First-principles data

trigonal MnSnTeO<sub>6</sub> [P321]; r2SCAN+U (remark: the magnetic order is undecided); magnetic moment per atom: 0.19 Bohr magnetons per atom; vs measured: saturation moment per atom 0.5444 μB (chiral trigonal, MnSb2O6 type, powder, 2.5 K, pulsed-field magnetisation)
LiBaBO3 [P21/c]; r²SCAN; ΔE<sub>f</sub>: -2.83 eV/atom
hexagonal CeNi<sub>5</sub> [P6/mmm]; r²SCAN; atomic volume: 13.4 A^3/atom; vs measured: volume 13.72 Å³/atom (diffraction)
(11-23)-oriented rhombohedral V<sub>3</sub>N<sub>2</sub> surface [R-3c]; r²SCAN; surface formation energy: 2.23 J m-2
(011)-oriented monoclinic Ba<sub>2</sub>SiSe<sub>4</sub> surface [P2<sub>1</sub>/m]; r2SCAN+rVV10; surface formation energy: 0.40 J m-2
trigonal ScHf<sub>2</sub>N<sub>3</sub> [P-3m1]; r²SCAN; G: 183 GPa; modulus of elasticity: 443 GPa
CaGe4O9 [C2]; AFQMC on the volume (with the RPA's size correction); bulk modulus from auxiliary-field quantum Monte Carlo: 123.6 GPa; V<sub>AFQMC</sub>: 12.12 A^3/atom; relative change in cell volume on going from DFT to auxiliary-field QMC: 0.0 %
AgIn2AsSe2 [Cm]; r2SCAN+rVV10; G: 17 GPa; modulus of elasticity: 46 GPa
tetragonal Ir<sub>2</sub>HfIn [I4/mmm]; r²SCAN; magnetic moment per atom: 0.00 Bohr magnetons per atom
hexagonal Hf<sub>2</sub>Zr [P6/mmm], non-spin-polarized; r²SCAN; atomic volume: 22.6 A^3/atom
hexagonal LiBC (lithium borocarbide) [P6<sub>3</sub>/mmc]; G0W0 from r2SCAN, before the exciton; theoretical E<sub>g</sub> (G0W0, no excitonic correction): 1.72 eV
coesite (silicon dioxide), (001) face; r²SCAN (remark: may be polar); surface formation energy: 2.22 J m-2; vs measured: SiO2 (phase not stated): mean surface energy 0.2577 J/m² (powder, filler surface in air, sum of dispersion and polar components, gravimetric wetting measurement)
TaNiB2 [Pnma], (210) surface, no spin; r²SCAN; surface formation energy: 2.83 J m-2
hexagonal ScMnSi [P-62m]; r²SCAN; ΔE<sub>f</sub>: -0.67 eV/atom
rhombohedral KYO<sub>2</sub> [R-3m]; AFQMC on cohesion (with the RPA's size correction); AFQMC cohesive energy: 5.728 eV/atom; relative correlation contribution to the cohesive energy: 32 %
monoclinic RbCu<sub>2</sub>S<sub>3</sub> [C2/m]; r2SCANh; atomic volume: 25.5 A^3/atom
ScFe6Ga6 [Immm]; r²SCAN; ΔE<sub>f</sub>: -0.28 eV/atom
orthorhombic HfIrGe [Pnma], non-spin-polarized; r²SCAN; G: 95.9 GPa; modulus of elasticity: 250 GPa
orthorhombic Sr<sub>2</sub>CdAs<sub>2</sub> [Cmc2<sub>1</sub>]; HSE; theoretical smallest direct band-gap energy E<sub>g</sub>,dir: 1.25 eV; theoretical band-gap energy (incl. SOC): 1.19 eV
hexagonal CaAuSb [P6<sub>3</sub>mc]; r²SCAN; ΔE<sub>f</sub>: -0.92 eV/atom
orthorhombic LaGe (lanthanum monogermanide) [Pnma]; r²SCAN (remark: the magnetic order is undecided); magnetic moment per atom: 0.00 Bohr magnetons per atom
Na4SnO3 [Cc]; r²SCAN; density: 3.25 g/cm3; energy relative to the most stable decomposition products: -35 meV/atom; cohesive energy: 3.55 eV/atom
orthorhombic Mn<sub>5</sub>FeCo<sub>6</sub> [Cmmm]; r²SCAN; ΔE<sub>f</sub>: -0.14 eV/atom
Ti8Nb [C2/m]; r²SCAN (remark: the magnetic order is undecided); maximum local magnetic moment: 0.72 Bohr magnetons; magnetic polarization J: 0.08 T; Fermi-level spin polarization magnitude: 23 %; ferromagnetic stabilization energy relative to the lowest competing magnetic order: -15 meV per magnetic atom